Simulation summary

[rigid-ion Morse (force field)] diiron trioxide (Fe2O3) (space group R-3c), (10-10) in-plane biaxial strain of +1%: cell volume per atom = 10 Å3/atom [measured: unstrained Fe2O3 (C2/c): volume 10.07 Å³/atom (293 K, diffraction)]
[PW91] AuCuAl4 (space group I422): density of states within about 0.2 eV of the Fermi energy = 0.335 states/eV per atom
[GGA-PBEsol] In5GaBi6 (space group P-4m2), (100) in-plane biaxial strain of +1.5%: mean in-plane stress (negative in compression) = 0.798 GPa
[GGA-PBE] ordered W0.5Mo0.5 (space group Cmmm), uniaxial strain ∥ [001]: +1.5%, transverse dimensions constant (remark: doubtful): energy difference ΔE with respect to the unstrained lattice = 4.876 meV atom⁻¹
[PBE+D3] ordered KCl0.75Br0.25 (space group R-3m), (0001) in-plane biaxial strain of +3%: directionally averaged hole effective mass (harmonic mean) = 2.648 mₑ, energy difference ΔE with respect to the unstrained lattice = 4.326 meV atom⁻¹, mean in-plane stress (negative in compression) = 0.662 GPa
[MS2] ordered Mg0.5Hg0.5Cl2, two-dimensional crystal: IP = 7.8 eV
[PBE+D3(BJ)] 3R-indium(II) selenide, P = 1.5 GPa: lowest q = 0 optical phonon frequency ν_opt (minus sign if imaginary) = 40.01 1/cm
[GGA-PBE] La2CdPb (space group Amm2) (remark: doubtful: the average over energy may be far from the value at the Fermi level itself, and can even change the other way): density of states within about 0.2 eV of the Fermi energy = 1.381 states/eV per atom
[GGA-PBEsol] cementite-type tricobalt carbide, -3.6% axial strain in the [100] direction: length of lattice vector a = 4.702 Å, lattice constant b = 6.648 Å, c-axis lattice parameter = 4.429 Å, D_calc = 9.060 g/cc, ⟨d_NN⟩ = 1.906 Å, shortest C–neighbor distance in the first coordination shell = 1.883 Å [measured: Co3C (Pnma): a = 4.993, b = 6.707, c = 4.444 Å (diffraction reference data, on the paper's own axes); unstrained Co3C (Pnma): density 8.4 g/cm³]
[GGA-PBEsol] TeMoO6 (space group P2_1/m), in the unit cell of WMoO6: ⟨d_NN⟩ = 1.854 Å, Te-site bond length averaged over the 5 nearest neighbours = 1.907 Å
[r2SCAN+D3(BJ)] Ga5P3Sb2 (space group R3m) (remark: doubtful: it includes the strain energy of another functional's geometry): formation enthalpy = -0.3 eV per atom
[DFT-LDA] AgCuCr2O4 (space group C2/m) (remark: doubtful): CBM effective mass = 0.91 mₑ
[GGA-PBEsol] SnMgSiGeN4 (space group Cm): CBM effective mass = 0.58 mₑ
[GGA-PBE] ordered Ba0.5Sr0.5HfO3 (space group Fm-3m): D_calc = 7.675 g/cc, ⟨d_NN⟩ = 2.266 Å, length of lattice vector a = 8.371 Å, Hf-site bond length averaged over the 3 nearest neighbours = 2.093 Å
[r²SCAN] HfNb3O8 (space group Immm), (001) in-plane biaxial strain of -1.6%: cell volume per atom = 12 Å3/atom
[GGA-PBEsol] ordered Mg0.625Cd0.375S (space group P222), -0.5% axial strain in the [100] direction: longest S–neighbour distance in the first coordination sphere = 2.524 Å, mean transverse normal strain = 0.209 %
[GGA-PBEsol] AlCu (space group P4/mmm), (110) in-plane biaxial strain of +2%: density of states within about 0.2 eV of the Fermi energy = 0.324 states/eV per atom, average v_F = 9.637 10⁵ m/s, energy difference ΔE with respect to the unstrained lattice = 8.147 meV atom⁻¹, mean in-plane stress (negative in compression) = 4.731 GPa
[DFT-LDA] ordered Sc0.5In0.25Ga0.125Al0.125N (space group Cm), +1.5% axial strain in the [010] direction: directionally averaged hole effective mass (harmonic mean) = 0.573 mₑ
[GGA-PBE] BVO4 (space group Cmmm), P = 15 GPa: density of states within about 0.2 eV of the Fermi energy = 0.135 states/eV per atom
[r²SCAN] FeCoPdNi (space group Pmmm), (100) in-plane biaxial strain of -1.5%: magnetization M = 1.5 Bohr magnetons per atom [measured: unstrained Fe0.25Co0.25Ni0.25Pd0.25 (alloy, Fm-3m): saturation moment per atom 1.458 μB (50 K, isothermal magnetization curve)]
[PBE+U] SrV2F10 (space group C2): formation enthalpy = -3.3 eV per atom
[GGA-PBEsol] Au3Bi2Sn (space group C2/m): cell volume per atom = 23 Å3/atom
[optB88-vdW] HfZrTiN3 (space group P3m1), (0001) in-plane biaxial strain of -2.4%: density of states within about 0.2 eV of the Fermi energy = 0.344 states/eV per atom
[r²SCAN] W2MoGeSi5 (space group Cm), +2% biaxial strain in the (100) plane: longest Mo–neighbour distance in the first coordination sphere = 2.679 Å, strain along the (100) plane normal = -0.615 %
[SCAN] ordered Sn0.25Ge0.75S (space group Cmmm): calculated energy band gap = 0.0 eV [measured: Sn0.25Ge0.75S (Pnma): band gap 1.4 eV (nanostructure, diffuse reflectance)]
[PBE+D3(BJ)] CrSe3 (space group Ama2) (remark: doubtful): cell volume per atom = 23 Å3/atom
[SevenNet-0 (machine-learned potential)] In3AlSb3As (space group Pmmm): cell volume per atom = 27 Å3/atom
[Stillinger-Weber (force field)] Cd2STe (space group P3m1), P3m1 order with 38% unlike pairs: E_rel (reference: P3m1 ordering, 25% unlike pairs) = 0.096 meV atom⁻¹
[r2SCAN+D3(BJ)] beta-copper tetraiodomercurate, (100) in-plane biaxial strain of +2.4%: directionally averaged hole effective mass (harmonic mean) = 0.547 mₑ
[GGA-PBEsol] ordered Cd0.25Mg0.5Zn0.25S0.75Se0.25 (space group Cm), (001) in-plane biaxial strain of -2.4%: directionally averaged hole effective mass (harmonic mean) = 0.458 mₑ, energy difference ΔE with respect to the unstrained lattice = 5.197 meV atom⁻¹, mean in-plane stress (negative in compression) = -1.472 GPa
[SCAN] ordered Hf0.75Zr0.25O2 (space group P1), +1.5% (001) biaxial strain, out-of-plane dimension fixed: directionally averaged hole effective mass (harmonic mean) = 1.829 mₑ
[GGA-PBEsol] L12 NbCo3, (001) in-plane biaxial strain of -2%: density of states within about 0.2 eV of the Fermi energy = 0.936 states/eV per atom, average v_F = 2.742 10⁵ m/s, energy difference ΔE with respect to the unstrained lattice = 12.46 meV atom⁻¹, mean in-plane stress (negative in compression) = -8.963 GPa